With MS0, we obtain for HgSe (space group Pnma) (biaxially strained by -2.25% in the (100) plane) a computed minimum direct band gap of 0.252 eV. Measurements on unstrained HgSe (F-43m) find a band gap of 0.0 eV (zero-gap material).
With LDA, we obtain for anatase TiO2 (space group I41/amd) (-0.8% biaxial strain in the (001) plane) a cell volume per atom of 11.0 Å3/atom. When unstrained TiO2 (I41/amd) is measured, the volume is 11.35 Å³/atom (298 K, diffraction).
With GGA-PBEsol, we obtain for BaCaBiAsO<sub>6</sub> (space group R3) (remark: doubtful: two programs disagree under PBEsol) a computed minimum direct band gap of 2.412 eV.
With r²SCAN, we obtain for MgZn<sub>2</sub>SSe<sub>2</sub> (space group I-4m2) (biaxially strained by +2% in the (100) plane) a lattice constant c of 17.40 angstrom, a calculated density of 4.104 g cm⁻³, a mean nearest-neighbour (NN) spacing of 2.443 angstrom, a distance from selenium to the closest atom in its first coordination shell of 2.463 angstrom, a maximum first-shell bond length around selenium of 2.572 angstrom and a (100) out-of-plane strain of -1.431 %.
Calculations on Sn<sub>3</sub>Si<sub>5</sub>GeC<sub>3</sub> (space group Cm) (biaxially strained by -3% in the (001) plane) with HSE yield a computed energy gap of 0.24 eV.
Calculations on Ti2TaIn (space group P4/mmm) with WC (remark: doubtful: it includes the strain energy of another functional's geometry) yield a ΔH<sub>f</sub> of -0.17 eV atom⁻¹.
Calculations on Sn₄SSeTe₂ (space group R-3m) with vdW-DF2 yield a cell volume per atom of 33.1 Å3/atom.
With SevenNet-0 (machine-learned potential), we obtain for ZrRuPdSi<sub>2</sub> (space group I-4m2) a K<sub>0</sub> of 169 GPa.
Calculations on NaMg<sub>3</sub>ZnPAs<sub>2</sub> (space group Pmm2) with LDA yield a ΔH<sub>f</sub> of -0.47 eV atom⁻¹.
With HSE, we obtain for Ti<sub>5</sub>S<sub>2</sub>Se<sub>6</sub>Te<sub>2</sub> (space group P3m1) (+2% (0001) biaxial strain, out-of-plane dimension fixed) a N(E) within ~0.4 eV of E<sub>F</sub> of 0.269 states/eV per atom.
With vdW-DF-cx, we obtain for Hf<sub>2</sub>VS<sub>2</sub>Se<sub>4</sub> (space group P3m1) a N(E) within ~0.2 eV of E<sub>F</sub> of 0.330 states/eV per atom, a spin polarisation near the Fermi level of 81.71 % and a maximum local spin moment of 1.376 μB.
Calculations on Na<sub>2</sub>TlInBr<sub>4</sub> (space group P2/m) (uniaxial [100] strain of -1.5%) with GGA-PBEsol yield a cell volume per atom of 30.2 Å3/atom.
Calculations on Mn4Co3Ni (space group P4/mmm) with AM05 yield a net spin moment of 2.10 μB per atom.
With GGA-PBEsol, we obtain for Mg<sub>5</sub>SeTe<sub>4</sub> (space group I-4m2) a θ<sub>D</sub> from the mean sound velocity of 191.0 K.
Calculations on Rb3Cl2Br (space group P-3m1) with SevenNet-0+D3(BJ) (machine-learned potential) yield an elastic constant C<sub>44</sub> of 12.84 GPa, a Poisson's ratio from the Hill-averaged bulk and shear moduli of 0.248, a longitudinal acoustic velocity (polycrystalline average) of 2.915 km s⁻¹, a polycrystalline transverse sound velocity of 1.687 km s⁻¹ and a θ<sub>D</sub> from the mean sound velocity of 166.4 K.
With GGA-PBEsol, we obtain for LiGaSe<sub>2</sub> (space group P-4m2) a lowest zone-center optical phonon frequency (negative if imaginary) of 72.25 cm^-1.
With HSE, we obtain for Pt<sub>2</sub>AgB (space group P-3m1) a ΔH<sub>f</sub> of -0.20 eV atom⁻¹.
Calculations on Cs<sub>2</sub>Na<sub>2</sub>SeTe (space group P4mm) with r²SCAN0 yield a computed minimum direct band gap of 3.908 eV.
Calculations on InAl3Sb4 (space group Pmm2) (+1.6% uniaxial strain along [100], other dimensions held) with PBE0 yield a computed minimum direct band gap of 2.160 eV.
With GGA-PBEsol, we obtain for CdLaAuGa (space group F-43m) a lowest zone-center optical phonon frequency (negative if imaginary) of 80.67 cm^-1.
Calculations on scrutinyite (PbO<sub>2</sub>) with r²SCAN yield a lowest zone-center optical phonon frequency (negative if imaginary) of 82.59 cm^-1.
With r²SCAN, we obtain for AlBN<sub>2</sub> (space group P-4m2) (under an applied pressure of 2 GPa) a lattice constant a of 2.790 angstrom, a lattice constant c of 8.183 angstrom, a calculated density of 3.430 g cm⁻³, a mean nearest-neighbour (NN) spacing of 1.709 angstrom, a distance from aluminum to the closest atom in its first coordination shell of 1.825 angstrom and a maximum first-shell bond length around aluminum of 1.832 angstrom.
With MS0, we obtain for GeSnS3Se (space group Pm) (remark: doubtful: it includes the strain energy of another functional's geometry) a ΔH<sub>f</sub> of -0.25 eV atom⁻¹.
With HSE, we obtain for Pt<sub>5</sub>SnSi (space group P4/mmm) a computed energy gap of 0.00 eV.